compound, symmetry, case, method, volume [Å³/atom], observed
monoclinic In2Au2O3S3, "C2, #5", -1% (100) biaxial strain, GGA-PBEsol, 17, -
trigonal Li6CdTl5, "P3m1, #156", -, SevenNet-0 (machine-learned potential), 21, -
monoclinic ordered GeS1.25Te0.25Se0.5, "Cm, #8", -, optB88-vdW, 22, -
trigonal SnSSe, "P3m1, #156", "P3m1 chemical order, 40% hetero-pairs", PET-OMat-S+D3(BJ) (machine-learned potential), 24, -
TaRhCo2, P4/mmm, +0.75% biaxial strain in the (100) plane, GGA-PBE, 13, -
orthorhombic SiO2, "Fddd, #70", +3.6% axial strain in the [001] direction, SevenNet-l3i5 (machine-learned potential), 14, unstrained SiO2 (P3121): volume 12.56 Å³/atom (diffraction)
InBAsSb, R3m, -, GGA-PBE, 24, -
Fe4PtNi3, C2/m, +0.5% biaxial strain in the (001) plane, SevenNet-0 (machine-learned potential), 12, -
beta-LiAl, Fd-3m, -, r²SCAN, 16, -
trigonal InBN2, "P3m1, #156", under 6 GPa, GGA-PBE, 10, -
tetragonal ordered Ga0.5Al0.5Sb, "P-4m2, #115", -, GGA-PBE, 30, -
Cs2Al2Br3Cl3, Fmm2, -, LDA, 29, -